AlTi (P-6m2) by SevenNet-0 (machine-learned potential) → lowest zone-centre optic mode frequency (negative when imaginary) 137.0 cm⁻¹
ordered SnS1.5Se0.5 (Ima2) by DFT-PBE → maximum distance from Sn to its first-shell neighbors 2.720 angstrom
In6TeSSe4, 2D sheet, uniaxially strained in-plane by +3.2%, normal to a shortest lattice vector by PBE+rVV10L → calculated band gap 1.26 eV
AgNaO (Pnma), at 8 gigapascals by PET-OMat-S+D3(BJ) (machine-learned potential) → volume per atom 12.7 Å3/atom [expt.: AgNaO (I-4m2) at ambient pressure: volume 17.37 Å³/atom (diffraction)]